DFT results

Ta$_3$HfC$_4$ (Pm$\bar{3}$m) by vdW-DF-cx (remark: without LO-TO splitting) -> ω$_{max}$(Γ) 671 1/cm
LaIrP (I41md) by DFT (PBEsol) (remark: without LO-TO splitting) -> ω$_{max}$(Γ) 344 1/cm
TaNb3As2P2 (Cm) by PET-OMat-S (machine-learned potential) (remark: without LO-TO splitting) -> ω$_{max}$(Γ) 364 1/cm
2H-tungsten diselenide, (0001)-plane biaxial strain: +2% by GFN1-xTB (tight binding) (remark: without LO-TO splitting) -> ω$_{max}$(Γ) 303 1/cm; vs measured: unstrained WSe2 (P63/mmc): highest zone-centre phonon 310 cm⁻¹ (resonant Raman scattering)
cuprous fluoride (P6$_3$mc) by AM05 (remark: without LO-TO splitting) -> ω$_{max}$(Γ) 445 1/cm
anatase (titania), +4.5% [110]/[001] shear strain by DFT (PBEsol) (remark: without LO-TO splitting) -> ω$_{max}$(Γ) 622 1/cm; vs measured: unstrained TiO2 (anatase, I41/amd): highest zone-centre phonon 639 cm⁻¹ (powder, Raman)
alpha-lithium nitride, (0001)-plane biaxial strain: +1%, cell clamped out of plane by DFT (PBEsol) (remark: without LO-TO splitting) -> ω$_{max}$(Γ) 688 1/cm
ordered Ba$_{0.5}$Sr$_{0.5}$ZrO$_3$ (Pmm2) by DFT (PBEsol) (remark: without LO-TO splitting) -> ω$_{max}$(Γ) 750 1/cm
AlAuO$_3$ (C2/c) by SevenNet-0 (machine-learned potential) (remark: without LO-TO splitting) -> ω$_{max}$(Γ) 654 1/cm
w-aluminum nitride by DFT-LDA (remark: without LO-TO splitting) -> ω$_{max}$(Γ) 730 1/cm; vs measured: AlN (F-43m): highest zone-centre phonon 646 cm⁻¹ (film, infrared spectroscopic ellipsometry)
TiGeC$_2$ (P6$_3$mc), (0001)-plane biaxial strain: -0.8% by PET-OMat-S+D3(BJ) (machine-learned potential) (remark: without LO-TO splitting) -> ω$_{max}$(Γ) 748 1/cm
InZr$_2$Te$_3$ (P$\bar{3}$m1) by PET-OMat-S (machine-learned potential) (remark: without LO-TO splitting) -> ω$_{max}$(Γ) 189 1/cm
ordered InAs$_{0.5}$Sb$_{0.5}$ (P3m1), (0001)-plane biaxial strain: +2% by DFT (PBE) (remark: without LO-TO splitting) -> ω$_{max}$(Γ) 189 1/cm
ordered K$_{0.5}$Li$_{0.5}$S (P6$_3$/mmc) by DFT (PBEsol) (remark: without LO-TO splitting) -> ω$_{max}$(Γ) 423 1/cm
VYLi$_4$O$_6$ (C2) by SevenNet-l3i5 (machine-learned potential) (remark: without LO-TO splitting) -> ω$_{max}$(Γ) 690 1/cm
ordered Sr$_{0.5}$Ca$_{0.5}$SnO$_3$ (P4/mmm) by DFT (PBEsol) (remark: without LO-TO splitting) -> ω$_{max}$(Γ) 786 1/cm